Computed values

Crystal	Symmetry	Case	Theory	Result	lab value
Co$_{2}$AsTe$_{2}$	P6$_{3}$/mmc, hexagonal	-	isotropic Eliashberg theory in r²SCAN	superconducting temperature by isotropic Eliashberg theory 0.5 K	-
GaNi$_{4}$Sc	F$\bar{4}$3m, cubic	element: Ni	r²SCAN	mean screening shift of Ni 2p3/2 -0.25 eV	-
PtBa$_{2}$Na	R$\bar{3}$m, rhombohedral	-	GGA-PBEsol	phonon-limited resistivity at 300 K 39.9 μΩ cm	-
Nb$_{2}$S$_{4}$IBr$_{3}$	Cm, monoclinic	-	r²SCAN+rVV10	electron effective mass 1.65 electron masses	-
Bi$_{2}$Po$_{2}$Se	R$\bar{3}$m, rhombohedral	-	r²SCAN+D4	magnetic moment 0.00 μB per atom	-
MnZn2As2	P-3m1	-	r²SCAN	volume 18.6 Å³ per atom	-
Al$_{5}$ZnTi$_{2}$	I4/mmm, tetragonal	-	r²SCAN	volume 15.3 Å³ per atom	-
PtCo$_{2}$CaO$_{6}$	Cmcm, orthorhombic	temperature: 300	r²SCAN	lattice thermal conductivity in its best direction at 300 K by the Boltzmann equation in r2SCAN 37.41 W/(m K); lattice thermal conductivity in r2SCAN at 300 K in the worst direction 6.18 W/(m K); ratio of the lattice thermal conductivity in r2SCAN at 300 K in the best direction to that in the worst 6.1; mean lattice thermal conductivity with one isotope of each element at 300 K by the Boltzmann equation in r2SCAN 24.94 W/(m K); mean width of the phonons, as a share of their frequency, in r2SCAN at 300 K 0.6 %; share of the heat-carrying phonons' scattering that is by four-phonon collisions at 300 K by the Boltzmann equation in r2SCAN 5 %	-
Hg$_{2}$IBr	I4mm, tetragonal	-	rev-vdW-DF2	volume 33.4 Å³ per atom	-
beta-Y2Si2O7	C2/m	-	HSE	calculated least direct gap 6.60 eV	-
B1 ScS	-	compare: structure	DFT-LDA	volume in LDA 16.56 Å³ per atom; formation energy in LDA -2.104 eV per atom	volume 17.23 Å³/atom (diffraction), formation enthalpy -413 kJ/mol (powder, 298 K, mass-loss Knudsen effusion)
SnI2	P-3m1	-	HSE	calculated least direct gap 2.33 eV	SnI2 (layered 2H-PbI2 type (1T) monolayer, P-3m1): band gap 2.9 eV (monolayer, film, scanning tunnelling spectroscopy)